Calculated properties

[DFT (PBE)] InAl2N3 (space group Cm): ρ = 4.735 g/cm3, ⟨d_NN⟩ = 1.942 angstrom, lattice parameter a = 12.07 angstrom, b = 3.260 angstrom, lattice constant c = 7.795 angstrom, lattice angle β of the conventional cell = 105.3 degrees
[DFT (PBEsol)] SnSi5Ge6 (space group C2), +2% biaxial strain in the (010) plane, other dimensions held: ⟨d_NN⟩ = 2.444 angstrom, shortest center-to-vertex distance in the Si coordination polyhedron = 2.423 angstrom, d_max from Si to its first coordination shell = 2.473 angstrom
[DFT-LDA] Pb2Si4CGe5 (space group P3m1), at 3 GPa: V/N = 19.5 Å³/atom
[DFT (PBEsol)] Mn5Cu3 (space group I4/mmm) (remark: not the ground state; doubtful): E_f = 0.23 eV atom⁻¹
[DFT (PBEsol)] W2InCuO8 (space group P2), on the lattice of CuGaW2O8: computed energy gap = 0.69 eV
[HSEsol] BiMn2Br (space group P3m1): computed energy gap = 0.36 eV
[DFT (PBEsol)] TiPbCaSrO6 (space group I-4), -2.25% biaxial strain in the (001) plane: computed E_g (direct) = 1.783 eV
[DFT (PBE)] In3AuNi2 (space group Cmmm): E_f = -0.19 eV atom⁻¹
[DFT (PBEsol)] fcc Ca (space group Fm-3m): c44 = 13.69 GPa, Poisson's ratio (Voigt–Reuss–Hill average) = 0.305, isotropic aggregate V_P = 4.192 km s⁻¹, transverse elastic wave velocity in the polycrystal = 2.219 km s⁻¹, θ_D from the mean sound velocity = 214.8 K [experiment: C44 = 14 GPa (single crystal), Poisson's ratio = 0.31 (348 K), longitudinal speed of sound = 4180 m/s (α (Cu type, fcc)), transverse speed of sound = 2.49 km/s, Debye temperature = 230 K (fcc, low-temperature value)]
[PBE+D3(BJ)] GaAuCl4 (space group C2/m): E_f = -0.69 eV atom⁻¹
[GFN1-xTB (tight binding)] anatase TiO2, -2.25% uniaxial strain along [001] (remark: without LO-TO splitting): ω_max(Γ) = 529 cm⁻¹ [experiment: unstrained TiO2 (anatase, I41/amd): highest zone-centre phonon = 639 cm⁻¹ (powder, Raman)]
[GFN1-xTB (tight binding)] AlB3As4 (space group Imm2) (remark: doubtful: it relaxed to a cell whose proportions differ from the given one's by over 8%): N(E) within ~0.2 eV of E_F = 0.193 states/eV per atom